Simulation summary

Sn5SSe3Te (R3m), +1.5% uniaxial strain along [0001] by PBEsol (remark: without LO-TO splitting) -> ω_max(Γ) 197 cm-1
Ti2MnFeRu4 (I4/mmm) by PET-OMat-S (machine-learned potential) (remark: without LO-TO splitting) -> ω_max(Γ) 282 cm-1
Pb2GeSiS8 (C2/m) by r2SCAN (remark: without LO-TO splitting) -> ω_max(Γ) 395 cm-1
CuAlSnS4 (I-4) by MACE-MPA-0 (machine-learned potential) (remark: without LO-TO splitting) -> ω_max(Γ) 393 cm-1
Al4P3As (P-4m2) by GFN1-xTB (tight binding) (remark: without LO-TO splitting) -> ω_max(Γ) 420 cm-1
Cs2NaCaF6 (Fm-3m), under 6 GPa by PBEsol (remark: without LO-TO splitting) -> ω_max(Γ) 449 cm-1
TiNi2As2 (P-3m1) by PET-OMat-S (machine-learned potential) (remark: without LO-TO splitting) -> ω_max(Γ) 274 cm-1
strontium peroxide (SrO2) (Cmcm), -1% strain applied along the [100] axis by r2SCAN (remark: without LO-TO splitting) -> ω_max(Γ) 887 cm-1; vs observed: unstrained SrO2 (I4/mmm): highest zone-centre phonon = 865 cm⁻¹ (powder, Raman)
LaPd2Ga (R-3m), lattice fixed to that of LaNi2Ga by r2SCAN (remark: without LO-TO splitting) -> ω_max(Γ) 251 cm-1
CsRbHCl (R3m), (0001) plane strained biaxially by +1.6% by LDA (remark: without LO-TO splitting) -> ω_max(Γ) 573 cm-1
MgCd2Zn3Te6 (Pmm2) by PET-OMAD-S+D3(BJ) (machine-learned potential) (remark: without LO-TO splitting) -> ω_max(Γ) 299 cm-1
TaNbO2Br4I2 (Cm), +0.8% strain applied along the [001] axis by rVV10 (remark: without LO-TO splitting) -> ω_max(Γ) 425 cm-1
Ag2Sc2S3Se (C2), (001) plane strained biaxially by -1% by r2SCAN (remark: without LO-TO splitting) -> ω_max(Γ) 353 cm-1
cobalt carbodiimide (CoCN2) (P63/mmc), (0001) plane strained biaxially by -2% by HSE06 (remark: without LO-TO splitting) -> ω_max(Γ) 2051 cm-1
V2NiSi2 (P4/mbm) by PBEsol (remark: without LO-TO splitting) -> ω_max(Γ) 535 cm-1
Mn2FeNi (Pmm2), at 6 GPa by SG4 (remark: without LO-TO splitting) -> ω_max(Γ) 350 cm-1